La2BeO4 (space group Pnma) by DFT (r2SCAN) (remark: without LO-TO splitting) => highest phonon wavenumber at q = 0 (without LO–TO splitting) 1033 cm-1
K2Si4O9 (space group C2) by DFT (r2SCAN) (remark: without LO-TO splitting) => highest phonon wavenumber at q = 0 (without LO–TO splitting) 1176 cm-1; vs measured: K2Si4O9 (P-1): highest zone-centre phonon 1154 cm⁻¹ (powder, micro-Raman)
K3NaCr2O8 (space group P-3m1) by DFT (r2SCAN) (remark: without LO-TO splitting) => highest phonon wavenumber at q = 0 (without LO–TO splitting) 988 cm-1; vs measured: highest zone-centre phonon 943.5 cm⁻¹ (powder, 297 K, infrared absorption)
β-SnS (space group Cmcm) by r2SCAN+rVV10 (remark: without LO-TO splitting) => highest phonon wavenumber at q = 0 (without LO–TO splitting) 252 cm-1